Computed values

Crystal & Symmetry & Case & Method & Remark & Result & expt. \\
\hline
V2RhCo3 & P6_3/mmc, No. 194 & - & DFT-PBE & - & heat of formation -0.05 eV per atom & - \\
VReS4 & P-3m1 & - & DFT-r2SCAN & - & D(E) averaged from about 0.4 eV below to about 0.4 eV above EF 0.527 states/eV per atom; spin polarisation near the Fermi level -9.10 %; maximum atom-resolved spin moment 0.792 μ_B & - \\
LaZnSn & Ima2 & - & DFT-PBEsol & - & a 4.698 angstrom; cell parameter along the b axis 8.029 angstrom; unit cell dimension c 7.971 angstrom; crystal density 7.136 g/cm3; nearest-neighbor distance averaged over all atoms 2.808 angstrom & - \\
Bi2STe2 & - & freestanding sheet & PBE0@PBE & doubtful & CBM depth below vacuum 4.63 eV & - \\
LiAg2 & P-3m1, No. 164 & - & DFT-PBEsol & - & lowest zone-center optical phonon frequency (negative if imaginary) 53.73 cm^-1 & - \\
ScNbO4 & Cmc21 & - & SevenNet-0 (machine-learned potential) & - & heat of formation -2.93 eV per atom & - \\
InNb2AsS4 & P-3m1 & - & WC & doubtful & D(E) averaged from about 0.2 eV below to about 0.2 eV above EF 0.378 states/eV per atom & - \\
Hf2ZrTiN4 & Pmm2, No. 25 & +1% (001) biaxial strain & DFT-PBE & - & maximum first-shell bond length around nitrogen 2.313 angstrom; strain component in the direction normal to (001) -0.674 % & - \\
Cs3LuI3Br3 & R3m & at 1 GPa & DFT-PBEsol & - & electron band mass 0.38 m_e & - \\
Ge3Si3N8 & C2, No. 5 & - & PET-OMat-S (machine-learned potential) & - & heat of formation -0.56 eV per atom & - \\
L12 PtFe3 & - & - & DFT-PBEsol & - & single-crystal elastic constant C12 175.2 GPa; single-crystal elastic constant C44 104.9 GPa; maximum atom-resolved spin moment 2.579 μ_B; Poisson's ratio (Hill) 0.359; polycrystalline P-wave velocity 4.724 km s⁻¹; speed of sound (shear waves, polycrystal) 2.213 km s⁻¹ & ordered moment 2.7 μB (ordered fcc, for Fe) \\
ZrGeTe & P4/nmm, No. 129 & [001] axis strained uniaxially by +2.4% & PET-OMat-S+D3(BJ) (machine-learned potential) & - & strain energy per atom 4.122 meV per atom; longitudinal stress in uniaxial tension (+) or compression (−) 2.358 GPa & - \\
ZrNbGe2Si2 & C2, No. 5 & - & MACE-MPA-0 (machine-learned potential) & - & lowest zone-center optical phonon frequency (negative if imaginary) 118.9 cm^-1 & - \\
CO2 & P6_222, No. 180 & - & SevenNet-l3i5 (machine-learned potential) & - & average volume per atom 8.4 Å³ per atom & CO2 (Pa-3): volume 14.82 Å³/atom (150 K, diffraction) \\
Ti5NbC3N3 & Cm & -2.4% uniaxial strain along [100] & PET-OMat-S (machine-learned potential) & - & strain energy per atom 7.025 meV per atom; longitudinal stress in uniaxial tension (+) or compression (−) -9.248 GPa & - \\
SrPbTi2O6 & I4mm & - & DFT-PBE & - & average volume per atom 13.1 Å³ per atom & - \\
SnWO5 & Pm, No. 6 & [100] axis strained uniaxially by -2.4% & SevenNet-0 (machine-learned potential) & - & strain energy per atom 5.777 meV per atom; longitudinal stress in uniaxial tension (+) or compression (−) -5.551 GPa & - \\
Pt4S3Se5 & P3m1, No. 156 & (0001) in-plane biaxial strain of -2.4%, no out-of-plane cell relaxation & PBE+D3(BJ) & - & theoretical energy gap 0.00 eV & - \\
Zn2AsBr & R3m & +2.25% uniaxial strain along [11-20] & DFT (LDA) & - & a 4.036 angstrom; unit cell dimension c 19.80 angstrom; crystal density 5.011 g/cm3; nearest-neighbor distance averaged over all atoms 2.390 angstrom; shortest Zn–neighbor distance in the first coordination shell 2.312 angstrom; maximum first-shell bond length around zinc 2.358 angstrom & - \\
Co3NiHf4 & Im-3m & - & PET-OMat-S (machine-learned potential) & - & average volume per atom 15.7 Å³ per atom & - \\
Rb2S3 & Cmc21 & +1% biaxial strain in the (100) plane & HSE06@PBE & - & theoretical energy gap 2.33 eV & - \\
Sr2RuNbO6 & P4/mmm, No. 123 & - & MACE-MPA-0 (machine-learned potential) & without LO-TO splitting & highest-frequency Γ mode without LO–TO splitting 586 cm^-1 & - \\
CaCuFe4O8 & R3m & - & PBE+U & - & D(E) averaged from about 0.4 eV below to about 0.4 eV above EF 0.216 states/eV per atom; spin polarisation near the Fermi level 99.56 %; maximum atom-resolved spin moment 4.020 μ_B & - \\
RuNiF6 & - & freestanding sheet & DFT-PBEsol & not the ground state & CBM depth below vacuum 6.80 eV & - \\